trigonal ZrMg₂N₂ (space group P3̄m1, trigonal); PET-OMAD-S (machine-learned potential); average volume per atom 13 A^3/atom
IrCo7 (space group Fm-3m); DFT (PBEsol); average volume per atom 11 A^3/atom
tetragonal Cu₂Pt₂La (space group P4/mmm, tetragonal); hybrid DFT (HSE06); average volume per atom 19 A^3/atom
tetragonal PtRu (space group P4/mmm, tetragonal); AM05; average volume per atom 14 A^3/atom
orthorhombic PdAgNb₄ (space group Cmmm, orthorhombic); DFT (r2SCAN); average volume per atom 17 A^3/atom
triclinic ordered Ba₃.₅Ca₀.₅Cd (space group P1, triclinic); DFT (PBEsol); average volume per atom 47 A^3/atom
monoclinic TaLaCa₂O₆ (space group C2/m, monoclinic); DFT (r2SCAN); average volume per atom 14 A^3/atom
rhombohedral silver indium selenide (AgInSe₂) (space group R3̄m, rhombohedral); hybrid DFT (HSE06); average volume per atom 23 A^3/atom; vs measured: AgInSe2 (I-42d): volume 27.00 Å³/atom (diffraction)
monoclinic Zn₂Au₃ (space group C2/m, monoclinic); DFT (PBEsol); average volume per atom 16 A^3/atom
rhombohedral lanthanum oxide (La₂O₃) (space group R3̄c, rhombohedral); DFT (PBEsol); average volume per atom 17 A^3/atom; vs measured: La2O3 (Ia-3): volume 18.62 Å³/atom (diffraction)
monoclinic ordered CdGeAs₀.₅P₁.₅ (space group C2, monoclinic), ε_[100] = +1%, uniaxial; SG4; average volume per atom 23 A^3/atom
monoclinic CdZn₃Pd₃Ba₃Si₂ (space group Cm, monoclinic); MACE-MPA-0 (machine-learned potential); average volume per atom 25 A^3/atom